Q: What does DFT (PBEsol) give for CaLa2Ni4Ga2 (No. 12)?
A: The Debye temperature ΘD from the average sound velocity is 248.3 K.

Q: What does PET-MAD-S 1.6 (machine-learned potential) give for Sn_Ge in Ti4GeN2 (No. 63) (1-in-6 replacement)?
A: The substitutional energy is 1.67 eV.

Q: What does r2SCAN+SOC give for the (001) Nb3WMo8 surface (No. 71) (d_slab = 4.7 Å)?
A: The computed Eg is 0.00 eV.

Task: estimate the r2SCAN meta-GGA result for SbGaS2Te (No. 9).
Answer: hole effective mass mh* harmonically averaged over directions 0.373 m_e

Task: estimate the SOGGA11 result for neutral Ti_Hf in HfTiRh6 (No. 123) (simulation box of 32 atoms).
Answer: DOS within ~0.4 eV of EF 0.929 states/eV per atom

Task: estimate the HSE06 hybrid DFT result for the (11-20) CrTiSiN surface (No. 160) (d_slab = 8.7 Å).
Answer: computed Eg 0.00 eV

Task: estimate the r2SCAN meta-GGA result for the (100) Ag3AsSe4 surface (No. 31) (d_slab = 15.9 Å).
Answer: ionisation energy 5.27 eV

Q: What does r2SCAN meta-GGA give for BaMgBiF (No. 129)?
A: The computed Eg is 1.38 eV.
When it is measured, the band gap is 0.9 eV (LaOAgS-type (1111) tetragonal, powder, diffuse reflectance).